## Mg2SiGeSe6 in #146
hybrid DFT (HSE06) results
volume: 21.7 Å³ per atom

## BrF5 in #36, at a pressure of 1.5 GPa
rVV10 results
volume: 13.8 Å³ per atom

## SnZnMg in #216
DFT-PBEsol results
volume: 21.4 Å³ per atom

## AlMoTaTi in #216
SOGGA results
volume: 15.9 Å³ per atom

## GaIrNb in #189
DFT-PBEsol results
volume: 15.2 Å³ per atom

## Al3CuRu2 in #123
hybrid DFT (HSE06) results
volume: 13.2 Å³ per atom

## Bi2Zn2NaK in #99
PET-MAD-S 1.6 (machine-learned potential) results
volume: 29.0 Å³ per atom

## CsK2SbO4 in #82
r2SCAN+D3(BJ) results
volume: 22.0 Å³ per atom

## Ba2LuBiO6 in Fm-3m
DFT-PBEsol results
volume: 15.3 Å³ per atom

## Zn3CdTe4 in #115, +1.6% isotropic strain within the (001) plane
DFT-PBEsol results
volume: 29.8 Å³ per atom

## Sn2Te3 in #166
DFT (LDA) results
volume: 30.3 Å³ per atom

## Sr3GeO in Imma
MACE-MPA-0 (machine-learned potential) results
volume: 25.8 Å³ per atom
measured: Sr3GeO (Pnma): volume = 25.73 Å³/atom (diffraction)

## InRb2CsBr3Cl in #6
DFT-PBEsol results
volume: 39.2 Å³ per atom

## GaCa2Sr in #99
PET-OMAD-S (machine-learned potential) results
volume: 34.3 Å³ per atom

## Pb3Ge5 in #160
DFT (r2SCAN) results
volume: 28.4 Å³ per atom

## IrGe2 in #225
DFT-PBEsol results
volume: 17.2 Å³ per atom